{"compound": "Ta-Au compound TaAu", "space_group": "No. 129", "system": "(2+2) SL", "method": "r2SCAN meta-GGA", "E_f [eV per atom]": -0.08}
{"compound": "CoWP2 (cobalt tungsten phosphide)", "space_group": "No. 194", "method": "SOGGA", "E_f [eV per atom]": -0.66}
{"compound": "BeZn3Te4 (beryllium zinc telluride)", "space_group": "No. 156", "method": "SevenNet-0 (machine-learned potential)", "E_f [eV per atom]": -0.44}
{"compound": "BPSi2", "space_group": "No. 122", "method": "MACE-MPA-0 (machine-learned potential)", "E_f [eV per atom]": -0.12}
{"compound": "GeMg2SiSr2", "space_group": "No. 99", "method": "DFT-LDA", "E_f [eV per atom]": -0.53}
{"compound": "BaC2MgO6", "space_group": "No. 148", "method": "HSE06 hybrid DFT", "E_f [eV per atom]": -2.25, "experiment": "BaC2MgO6 (R-3c): formation enthalpy -2351 kJ/mol (298.15 K, temperature dependence of the solubility product)"}
{"compound": "Y-Au-Cu-Al compound Y3Au2CuAl3", "space_group": "No. 189", "method": "DFT (PBEsol)", "E_f [eV per atom]": -0.73}
{"compound": "Ca-Al compound Ca2Al3", "space_group": "No. 43", "method": "PET-OMAD-S (machine-learned potential)", "E_f [eV per atom]": -0.24}
{"compound": "Ge2BiSbSe5", "space_group": "R3m", "method": "DFT-LDA", "E_f [eV per atom]": -0.22}
{"compound": "CoIrSi4 (cobalt iridium silicide)", "space_group": "No. 166", "method": "HSE06 hybrid DFT", "E_f [eV per atom]": -0.44}
{"compound": "B3C4GaK4", "space_group": "No. 44", "method": "DFT-LDA", "remark": "doubtful: it includes the strain energy of another functional's geometry", "E_f [eV per atom]": 0.36}
{"compound": "Cd2Sn2AsSb3", "space_group": "C2", "method": "r2SCAN+rVV10", "E_f [eV per atom]": -0.07}
{"compound": "Ta3W5", "space_group": "I-4m2", "method": "DFT-LDA", "remark": "doubtful: it includes the strain energy of another functional's geometry", "E_f [eV per atom]": -0.08}
{"compound": "Ca2F2OSe2Zn2", "space_group": "No. 139", "method": "DFT-LDA", "remark": "doubtful: it includes the strain energy of another functional's geometry", "E_f [eV per atom]": -2.26}
{"compound": "V-Ta-Nb compound VTa2Nb2", "space_group": "No. 12", "method": "HSE06 hybrid DFT", "E_f [eV per atom]": 0.04}
{"compound": "Cu3TaSe4", "space_group": "P-43m", "method": "r2SCAN meta-GGA", "E_f [eV per atom]": -0.44}
{"compound": "AgGaP2S6", "space_group": "No. 5", "method": "HSE06+D3(BJ)", "E_f [eV per atom]": -0.50}
{"compound": "Li2Se3Si", "space_group": "No. 44", "method": "HSE06 hybrid DFT", "E_f [eV per atom]": -0.96}
{"compound": "Cs4AuAgAs2 (cesium gold silver arsenide)", "space_group": "No. 12", "method": "AM05", "E_f [eV per atom]": -0.38}
{"compound": "MgZn3O4 (magnesium zinc oxide)", "space_group": "No. 38", "method": "r2SCAN meta-GGA", "E_f [eV per atom]": -1.95}
{"compound": "Al3P2Sb", "space_group": "P-4m2", "method": "r2SCAN+D4", "E_f [eV per atom]": -0.51}
{"compound": "HfPtSe2Te2", "space_group": "No. 6", "method": "DFT-LDA", "E_f [eV per atom]": -0.67}
{"compound": "AgMnSe2 (silver manganese selenide)", "space_group": "No. 122", "method": "HSE06 hybrid DFT", "remark": "not the ground state; doubtful", "E_f [eV per atom]": -0.41}
{"compound": "silver aluminum telluride", "space_group": "No. 84", "method": "PBEsol+D3(BJ)", "E_f [eV per atom]": -0.07}
{"compound": "Br2HY", "space_group": "No. 194", "method": "r2SCAN+D3(BJ)", "E_f [eV per atom]": -1.92}
{"compound": "BeCdZn2Se4 (beryllium cadmium zinc selenide)", "space_group": "No. 160", "method": "HSE06 hybrid DFT", "remark": "doubtful: it includes the strain energy of another functional's geometry", "E_f [eV per atom]": -0.79}
{"compound": "Y-Rh-Ag compound Y3Rh2Ag", "space_group": "No. 123", "method": "r2SCAN+rVV10", "E_f [eV per atom]": -0.71}
{"compound": "AuLaOSe", "space_group": "No. 129", "method": "DFT-LDA", "E_f [eV per atom]": -2.02}
{"compound": "ScInN2", "space_group": "Pmn21", "method": "PET-MAD-S 1.6 (machine-learned potential)", "E_f [eV per atom]": -0.99}
{"compound": "LaIrCu", "space_group": "Imma", "method": "HSE06 hybrid DFT", "E_f [eV per atom]": -0.50}
{"compound": "Pb3SSe3Sn", "space_group": "No. 8", "method": "vdW-DF3-opt1", "remark": "doubtful: it includes the strain energy of another functional's geometry", "E_f [eV per atom]": -0.57}
{"compound": "InAl5Sb6", "space_group": "C222", "method": "DFT-LDA", "remark": "doubtful: it includes the strain energy of another functional's geometry", "E_f [eV per atom]": -0.13}